DFT results

| formula | symmetry | case | method | remark | result | measured |
|---|---|---|---|---|---|---|
| Ni₇Sn | P6̄m2, no. 187 | -3.6% equibiaxial strain in (0001), other strain components zero | r2SCAN | - | density of states within about 0.2 eV of the Fermi level 1.170 states/eV per atom; spin polarisation near the Fermi level -64.99 %; largest spin moment on one atom 0.669 μB; energy relative to the unstrained cell 48.65 meV/atom; mean in-plane stress, positive in tension -20.08 GPa | - |
| gold | - | +2.4% strain applied along the [110] axis | LDA | - | volume 16.9 Å³/atom | unstrained Au (Fm-3m): volume = 16.88 Å³/atom (293 K, diffraction) |
| BeCo2Si | P4/mmm | - | PET-OMat-S (machine-learned potential) | - | volume 9.6 Å³/atom | - |
| Rh₈Co | I4/mmm, no. 139 | under 4 GPa | PBEsol+DMFT | - | largest lasting moment of a d shell in the paramagnet 0.671 μB; largest instantaneous moment of a d shell 1.672 μB; mass enhancement of the quasiparticles 1.358 | - |
| H₈Zn₃P₂O₁₂ | P2₁/c, no. 14 | - | PBEsol | - | calculated smallest direct gap 4.285 eV | - |
| MoPt3Co2 | P-6m2 | - | LDA | - | net moment 0.70 μB/atom | - |
| AlSe₂ | P6₃/mmc, no. 194 | - | r2SCAN+rVV10 | doubtful: it includes the strain energy of another functional's geometry | energy of formation -0.50 eV/atom | - |
| In₄Sn₄BiSb₃ | Cm, no. 8 | - | r2SCAN | - | volume 29.8 Å³/atom | - |